| formula | symmetry | system | functional | remark | calculated bandgap energy [eV] | experimental value |
|---|---|---|---|---|---|---|
| Ge2SnN4 | Pm | - | HSE06@PBE | - | 2.37 | - |
| Zr₂N₂ClBr | R3m | ultrathin sheet, 1-layer | HSE06 hybrid DFT | - | 2.82 | - |
| SnGeSe₂ | Pmc2₁ | - | r2SCAN meta-GGA | - | 0.86 | - |
| bcc chromium | - | - | LDA (VWN) | - | 0.00 | band gap = 0 eV (bcc, a metal, no gap) |
| In6Al2P6SbAs | Cm | - | BLYP+D3(BJ) | - | 0.53 | - |
| Lu2Si4TaNbO16 | P-4m2 | - | HSE06 hybrid DFT | - | 4.36 | - |
| ZrOS | P213 | (001) surface, 11.4 Å film | DFT-LDA | - | 1.82 | - |
| ZrTiO₄ (zirconium titanate) | C2/m | - | r2SCAN+D3(BJ) | - | 3.78 | ZrTiO4 (alloy, Pbcn): band gap = 3.65 eV (diffuse reflectance at room temperature) |
| SiGe₃S₈ | C2 | - | HSE06@PBE | - | 2.58 | - |
| MgZn₄O₅ (100) | C2/m | film 8.7 angstroms in thickness | r2SCAN+D4 | - | 0.00 | Mg0.2Zn0.8O (wurtzite, P63mc): band gap = 3.58 eV (film, 300 K, UV-Vis transmittance and reflectance) |
| SnO₂ (tin dioxide) | P3₁21 | (0001) surface, film 10.4 angstroms in thickness | HSE06@PBE | - | 3.33 | bulk SnO2 (tetragonal, P42/mnm): band gap = 3.54 eV (300 K) |
| greenockite (cadmium sulphide) | - | (11-20) surface, film 4.1 angstroms in thickness | PBE0@PBE | - | 4.03 | bulk CdS (hexagonal, P63mc): band gap = 2.42 eV |
| HfMo (010) | Cmmm | film 7.4 angstroms in thickness | GGA-PBE | - | 0.00 | - |
| BiSbTe₃ | - | ultrathin sheet | HSE06@PBE | - | 1.20 | - |
| CsKBr₂ | - | (11-20)-cut slab, around 7 angstroms thick, outermost cesium swapped out for sodium | PBE0@PBE | - | 5.72 | - |
| SnZnSe₂ | R3m | - | HSE06 hybrid DFT | doubtful: the step to a band edge, which was taken from another method's bands, may not hold here | 0.75 | - |